Calculated properties

With PET-OMAD-S (machine-learned potential), we obtain for Ca$_3$NSb (space group Pm$\bar{3}$m) a cell volume per atom of 22.1 A^3/atom. Experimentally, it has a volume of 22.87 Å³/atom (diffraction).
Calculations on CsCl-type YZn (+2% biaxial strain in the (001) plane) with SevenNet-0 (machine-learned potential) yield a cell volume per atom of 23.4 A^3/atom. Measurements on unstrained YZn (Pm-3m) find a volume of 22.56 Å³/atom (diffraction).
With DFT (r2SCAN), we obtain for hcp Mg (space group P63/mmc) a cell volume per atom of 22.6 A^3/atom. Experiment gives it a volume of 23.79 Å³/atom (diffraction).
Calculations on sudburyite (PdSb) (space group P63/mmc) with optB88-vdW yield a cell volume per atom of 21.2 A^3/atom. In the lab, it shows a volume of 20.10 Å³/atom (diffraction).
Calculations on beta-trilithium antimonide (+0.8% uniaxial strain along [110]) with MACE-MPA-0 (machine-learned potential) yield a cell volume per atom of 17.7 A^3/atom. In the lab, unstrained Li3Sb (Fm-3m) shows a volume of 17.64 Å³/atom (diffraction).
Calculations on rock-salt calcium monosulfide (space group Fm$\bar{3}$m) with DFT (LDA) yield a cell volume per atom of 21.7 A^3/atom. Experimentally, it has a volume of 23.03 Å³/atom (diffraction).
Calculations on lutetium gold germanide (LuAuGe) (space group P6$_3$mc) with DFT (PBEsol) yield a cell volume per atom of 19.5 A^3/atom. Measurements on LuAuGe (P63mc) find a volume of 19.68 Å³/atom (diffraction).
Calculations on gallium monoarsenide (GaAs) (at 2 GPa) with PET-OMat-S+D3(BJ) (machine-learned potential) yield a cell volume per atom of 22.3 A^3/atom. In experiments on GaAs (F-43m) at ambient pressure, the volume is 22.59 Å³/atom (diffraction).
Calculations on anti-CdI2-type ditantalum carbide (at 6 GPa) with DFT (PBEsol) yield a cell volume per atom of 13.3 A^3/atom. Measurements on Ta2C (P-3m1) at ambient pressure find a volume of 13.77 Å³/atom (293 K, diffraction).
Calculations on dibarium nitride (Ba$_2$N) (space group R$\bar{3}$m) (at 0.5 GPa) with DFT (r2SCAN) yield a cell volume per atom of 34.7 A^3/atom. Measurements on Ba2N (R-3m) at ambient pressure find a volume of 35.03 Å³/atom (293 K, diffraction).
Calculations on B2 TiRu (space group Pm-3m) with DFT (PBE) yield a cell volume per atom of 14.6 A^3/atom. As measured, it has a volume of 14.42 Å³/atom (diffraction).
With PET-OMAD-S (machine-learned potential), we obtain for B2 MgAg a cell volume per atom of 17.7 A^3/atom. Experiment gives it a volume of 16.85 Å³/atom (diffraction).
With SevenNet-0 (machine-learned potential), we obtain for TiAgCuAl (space group P4mm) (remark: doubtful: it relaxed to a cell whose proportions differ from the given one's by over 8%) a cell volume per atom of 14.9 A^3/atom.
With DFT (PBEsol), we obtain for yttrium nickel silicide (YNi$_2$Si$_2$) (space group I4/mmm) a cell volume per atom of 14.6 A^3/atom. Measurements on it find a volume of 14.97 Å³/atom (diffraction).
Calculations on α-titanium (+1.6% biaxial strain in the (0001) plane) with DFT (PBEsol) yield a cell volume per atom of 17.0 A^3/atom. When unstrained Ti (P63/mmc) is measured, the volume is 17.66 Å³/atom (diffraction).
Calculations on Ba3PbSe4 (space group Pm-3m) with DFT (PBEsol) yield a cell volume per atom of 33.5 A^3/atom.